Computed values

With DFT-r2SCAN, we obtain for GaCuY (space group Pnma) a mean atomic volume of 18.8 Å³/atom.

With DFT-r2SCAN, we obtain for the (001) surface of Sr3AgSn3 (space group C2/m) a surface energy σ of 0.58 J/m².

With DFT-r2SCAN, we obtain for YNiO3 (space group Pnma) a maximum atomic magnetic moment μ_max of 0.94 μB, a spontaneous magnetization of 0.22 T, an absolute spin polarisation at the Fermi level of 100 % and a lowest energy among non-FM spin configurations, referenced to FM of 43 meV per magnetic atom. When YNiO3 (monoclinic distorted perovskite, insulating state, P21/c) is measured, the ordered moment is 0.7 μB (powder, for Ni).

With DFT-r2SCAN, we obtain for MgAl2O4 (magnesium aluminum oxide) (space group Imma) a bulk modulus K of 200 GPa. In the lab, MgAl2O4 (Fd-3m) shows a bulk modulus of 197 GPa (polycrystal, 294 K, impulse excitation).

Calculations on Ca7AgPt24O48 (space group Cmmm) with DFT-r2SCAN yield a shear modulus G of 71 GPa and a Young's modulus of 192 GPa.

Calculations on AlPdCe (space group P-62m) with DFT-r2SCAN yield a mean atomic volume of 21.1 Å³/atom.

With the study of adsorption in HSE06 (starting from r²SCAN's structures), we obtain for the (112) Rh3ScP surface (space group I4mm) (remark: on one of two sides that nearly tie) a hybrid-DFT (HSE06) adsorption energy for *H of -0.879 eV.

With r²SCAN+rVV10, we obtain for Ag3AsS4 (silver thioarsenate) (space group Pmn21) a volumetric mass density of 5.02 g cm⁻³, an energy relative to competing phases of 10 meV/atom and a cohesive energy E_c of 3.24 eV/atom.

Calculations on TiSe5 (space group Cmcm) with r²SCAN+rVV10 yield a shear modulus G of 16 GPa and a Young's modulus of 42 GPa.

With HSE06+D3, we obtain for NbMg2N3 (space group Cmcm) a formation energy from the elements of -1.16 eV/atom.

Calculations on wilkmanite (trinickel tetraselenide) (space group C2/m) with r²SCAN+rVV10 yield a bulk modulus K of 87 GPa.

With DFT-r2SCAN, we obtain for a (01-12)-oriented surface of Sr3Al2O6 (tristrontium aluminate) (space group R-3m) (remark: the crystal distorts in a learned potential) an E_vac − E_VBM (semilocal DFT) of 3.72 eV and a semi-local DFT electron affinity (EA) of -0.27 eV.

Calculations on F_O in Ta4Ti3Ba2O18 (space group P21/c) with the study of a defect in HSE06 (on r²SCAN's structures) yield a distance of the deepest charge transition level from the closer band edge, calculated with HSE06 of 0.61 eV and an E_C − E_D of the dopant (HSE06) of 0.61 eV.

With DFT-r2SCAN, we obtain for BaSb2O6 (barium antimonate) (space group P-31m) a volumetric mass density of 5.54 g cm⁻³, an energy relative to competing phases of -156 meV/atom and a cohesive energy E_c of 4.73 eV/atom.

With DFT-r2SCAN, we obtain for Bi7Ga16WS32 (space group I4) (remark: the magnetic order is undecided) a maximum atomic magnetic moment μ_max of 1.78 μB, a spontaneous magnetization of 0.03 T and a lowest energy among non-FM spin configurations, referenced to FM of 0.0 meV per magnetic atom.

Calculations on Sc2CdO4 (space group Pnma) with DFT-HSE06 yield a theoretical direct band gap of 4.29 eV and a theoretical band gap including spin-orbit coupling of 4.29 eV.

Calculations on Ni8Fe (space group C2/m) with DFT-r2SCAN yield a shear modulus G of 106 GPa and a Young's modulus of 273 GPa.

With r²SCAN+rVV10, we obtain for the (001) IrIn31Te16Se32 surface (space group Cm) a surface energy σ of 0.46 J/m².

With a search for hops corrected in HSE06 (with a learned potential, which alone relaxed some or all structures), we obtain for Ti8O13 (space group R-3) a HSE06-calculated migration energy E_m of Cu_i along the easiest route of 0.83 eV.

Calculations on Ni2ScLaSi2 (space group P-3m1) with DFT-r2SCAN yield a volumetric mass density of 5.64 g cm⁻³, an energy relative to competing phases of -5 meV/atom, a cohesive energy E_c of 5.27 eV/atom and a density of states at the Fermi energy of 0.41 per eV per atom.

With r²SCAN+rVV10, we obtain for SnBr2F2 (space group C2/c) a volumetric mass density of 4.34 g cm⁻³, an energy relative to competing phases of 132 meV/atom and a cohesive energy E_c of 3.23 eV/atom.

With DFT-r2SCAN, we obtain for Zn3Ag2Ba (space group Cmcm) a formation energy from the elements of -0.20 eV/atom.

With DFT-r2SCAN, we obtain for Al36CP36 (space group P3m1) (without spin polarization) a volumetric mass density of 2.99 g cm⁻³, a cohesive energy E_c of 3.94 eV/atom and a density of states at the Fermi energy of 0.139 per eV per atom.

Calculations on the (011) RhNi3Si4 surface (space group Pm) with RPA, on RPBE's structures yield a RPA adsorption energy of CO of -0.59 eV.

Calculations on BiPdCa (space group Pnma) with DFT-r2SCAN yield a formation energy from the elements of -0.82 eV/atom.

Calculations on Sn2Hg3Ag4Se9 (space group P1) with r²SCAN+rVV10 yield a mean atomic volume of 27.0 Å³/atom.

Calculations on MnNd2N3 (space group Immm) with DFT-r2SCAN yield a volumetric mass density of 7.43 g cm⁻³ and an energy relative to competing phases of -37 meV/atom.

Calculations on K2Sn2Se3 (space group I213) with the study of doping limits (r²SCAN+rVV10, against HSE06's band edges) yield a Fermi-level limit for hole doping, measured upward from the top of the valence band of 0.09 eV.

With DFT-r2SCAN, we obtain for a neutral Se vacancy in Dy3Se4 (space group I-43d) (Se-rich) a defect formation energy of 3.43 eV.

With r²SCAN+rVV10, we obtain for Tl (thallium metal) (space group P63/mmc) a volumetric mass density of 11.69 g cm⁻³, an energy relative to competing phases of -1 meV/atom, a cohesive energy E_c of 2.35 eV/atom and a density of states at the Fermi energy of 0.39 per eV per atom. When Tl (P63/mmc) is measured, the density is 11.85 g/cm³ (α, hexagonal, 293 K) and the cohesive energy is 1.88 eV per atom (0 K).

With DFT-r2SCAN, we obtain for CuIr3 (space group R-3m) a mean atomic volume of 13.7 Å³/atom.

Calculations on CuAu-ordered Ga2AsP (space group P-4m2) with DD-r²SCANH with spin-orbit coupling yield a DD-r²SCANH E_g(min. direct) − E_g(fundamental) of 0.07 eV.